Task: estimate the DFT-PBEsol result for Ni₄Co₄N (I4/mmm, no. 139) (uniaxial strain ∥ [001]: +2.4%).
Answer: volume 10 Å³ per atom

Task: estimate the r2SCAN+D3(BJ) result for ordered In₀.₂₅Al₀.₇₅S (P6₃mc, no. 186).
Answer: volume 23 Å³ per atom

Task: estimate the DFT-PBEsol result for Ga₂Co₂Lu (I4/mmm, no. 139).
Answer: volume 15 Å³ per atom

Q: What does DFT (r2SCAN) give for TaTiMn4B2 (Amm2) (+0.8% uniaxial strain along [100]) (remark: doubtful)?
A: The volume is 12 Å³ per atom.

Q: What does DFT (r2SCAN) give for ordered In₀.₈₇₅Al₀.₁₂₅Sb (Amm2, no. 38) (uniaxial strain ∥ [010]: -1%)?
A: The volume is 34 Å³ per atom.

Q: What does WC give for CrLiRb₂I₆ (P3̄m1, no. 164) (-2.25% isotropic strain within the (0001) plane)?
A: The volume is 36 Å³ per atom.

Task: estimate the DFT (r2SCAN) result for InCu₂BSe₄ (C2, no. 5).
Answer: volume 21 Å³ per atom

Q: What does SCAN give for MgIrRhAl (F-43m) (+2% biaxial strain in the (001) plane)?
A: The volume is 14 Å³ per atom.

Q: What does DFT (r2SCAN) give for InHf₃P (Cmcm, no. 63) (uniaxial strain ∥ [010]: +2.4%)?
A: The volume is 21 Å³ per atom.

Q: What does PET-OMat-S (machine-learned potential) give for ordered AlP₀.₆₂₅Sb₀.₃₇₅ (Amm2, no. 38)?
A: The volume is 24 Å³ per atom.

Task: estimate the DFT (r2SCAN) result for MoCu3 (Pmmm).
Answer: volume 13 Å³ per atom

Q: What does MACE-MPA-0 (machine-learned potential) give for SnSrO₃ (P4/mbm, no. 127)?
A: The volume is 14 Å³ per atom.
When SnSrO3 (Pnma) is measured, the volume is 13.07 Å³/atom (diffraction).

Task: estimate the DFT-PBEsol result for tetragonal Fe₂B.
Answer: volume 9 Å³ per atom
Experiment gives it a volume of 9.24 Å³/atom (diffraction).

Task: estimate the SCAN+rVV10 result for Hf4TeSe3 (C2).
Answer: volume 20 Å³ per atom

Task: estimate the PET-OMAD-S (machine-learned potential) result for CuZr2Sb3 (P-4m2).
Answer: volume 21 Å³ per atom
Experimentally, it has a volume of 22.51 Å³/atom (diffraction).

Task: estimate the PET-MAD-S 1.6 (machine-learned potential) result for Zr2Ti2MoC4 (Cm) (-1.5% biaxial strain in the (001) plane).
Answer: volume 12 Å³ per atom